DFT results

AcOF [R-3m] by HSE06 → calculated lowest direct bandgap 5.88 eV, calculated E_g (with SOC) 5.27 eV
Li3Ta8Ir8Al3Sn5 [R3m] by r2SCAN → calculated lowest direct bandgap 0.98 eV
Tl3AsSe3 [R3m] by HSE06 → calculated lowest direct bandgap 1.39 eV [expt.: band gap = 1.3 eV]
ZnInGa2As3Te [Cmc21] by HSE06 → calculated lowest direct bandgap 1.17 eV, calculated E_g (with SOC) 1.05 eV
SrTh2(CN2)2N2 [R-3m] by HSE06 → calculated lowest direct bandgap 3.16 eV, calculated E_g (with SOC) 2.88 eV
Mg2ZnTeSe2 [Imm2] by HSE06 → calculated lowest direct bandgap 2.89 eV, calculated E_g (with SOC) 2.74 eV
Sr2LaN2Cl [P-3m1] by HSE06 → calculated lowest direct bandgap 2.02 eV
NaCu3Hf2O6 [C2/m] by HSE06 → calculated lowest direct bandgap 3.68 eV, calculated E_g (with SOC) 3.63 eV, ρ 6.73 g/cc, energy above the convex hull of competing phases 2 meV atom⁻¹
AgHg(BF4)F6 [R-3] by HSE06 → calculated lowest direct bandgap 3.18 eV
Mg5Ti3O8 [P-6m2] by HSE06 → calculated lowest direct bandgap 1.97 eV
Li2CdAl4Te8 [C2] by HSE06 → calculated lowest direct bandgap 2.42 eV, calculated E_g (with SOC) 2.19 eV
GePH4Cl3 [R3m] by HSE06 → calculated lowest direct bandgap 2.64 eV
LiCrHfS4 [Imma] by HSE06 → calculated lowest direct bandgap 2.16 eV, calculated E_g (with SOC) 2.11 eV
Ac2SbP [P63/mmc] by HSE06 → calculated lowest direct bandgap 0.55 eV, calculated E_g (with SOC) 0.00 eV
MgAl2Te2S2 [R-3m] by HSE06 → calculated lowest direct bandgap 3.64 eV
Al7Sb3Te7 [R3] by HSE06 → calculated lowest direct bandgap 2.49 eV, calculated E_g (with SOC) 2.34 eV
CdAlSiP3 [P2_1] by HSE06 → calculated lowest direct bandgap 2.46 eV, calculated E_g (with SOC) 2.37 eV
ordered Cs0.5K1.5SnCl4 [P1] by HSE06 → calculated lowest direct bandgap 4.14 eV, calculated E_g (with SOC) 3.81 eV
Ca4LaAsSe4 [I4/m] by HSE06 → calculated lowest direct bandgap 1.47 eV, calculated E_g (with SOC) 1.45 eV
lead-tin yellow type I (Pb2SnO4) [P4_2/mbc] by HSE06 → calculated lowest direct bandgap 3.31 eV, calculated E_g (with SOC) 3.09 eV
CdHfO3 [R-3] by r2SCAN → calculated lowest direct bandgap 3.72 eV, calculated E_g (with SOC) 3.55 eV
w-BN by HSEsol → calculated lowest direct bandgap 10.00 eV, ρ 3.57 g/cc, energy above the convex hull of competing phases -1261 meV atom⁻¹ [expt.: density = 3.49 g/cm³ (w-BN, wurtzite-like); BN (hexagonal (h-BN), P63/mmc): smallest direct gap = 6.4 eV (film, 300 K, photocurrent spectroscopy)]
Cd2Ta2O7 [Fd-3m] by HSE06 → calculated lowest direct bandgap 4.11 eV, ρ 8.27 g/cc, energy above the convex hull of competing phases -24 meV atom⁻¹
T′-La2CuO4 [I4/mmm] by HSE06 → calculated lowest direct bandgap 2.63 eV, calculated E_g (with SOC) 2.23 eV